DFT results

[PET-MAD-S 1.6 (machine-learned potential)] Au1 Sn3 (Pm-3m): V/N = 23.9 Å³/atom
[vdW-DF-cx] Mg2HgZnO4 (P4mm) (remark: doubtful: it relaxed to a cell whose proportions differ from the given one's by over 8%): formation enthalpy = -2.02 eV per atom
[PBE] gray antimony (Sb): V/N = 31.9 Å³/atom; vs expt.: volume 30.21 Å³/atom (299 K, diffraction)
[PBEsol] LaYGa2O6 (R32): V/N = 11.3 Å³/atom
[r2SCAN+D3(BJ)] Al1 Ga5 N6 (P-6m2): CBM effective mass = 0.18 mₑ
[PBE+D4] 2H-ZnSe: theoretical electronic band gap = 1.33 eV; vs expt.: band gap 2.79 eV (hexagonal)
[PBEsol] Mo1 S3 Te1 V1, free-standing 2D crystal, -1.2% in-plane biaxial strain: mean NN distance = 2.394 angstrom, vertical distance between the top and bottom atoms = 3.430 angstrom, minimum distance from Te to its nearest neighbors = 2.665 angstrom, maximum distance from Te to its first-shell neighbors = 2.696 angstrom
[rigid-ion Morse (force field)] SnGeTi2O8 (Pmmm), -0.8% uniaxial strain along [001]: strain energy Es = 0.922 meV/atom, applied uniaxial stress (σ > 0 for tension) = -3.518 GPa
[PET-OMat-S (machine-learned potential)] Co3 Si1 Sn3 (Cm): formation enthalpy = -0.11 eV per atom
[LAK] Al2 As3 B4 N3 (Amm2): CBM effective mass = 0.60 mₑ
[PBEsol] S1 Se1 Sn1, free-standing 2D crystal: formation enthalpy = -0.37 eV per atom
[PET-OMAD-S (machine-learned potential)] Al1 As4 Ga2 In1 (Pm): V/N = 24.1 Å³/atom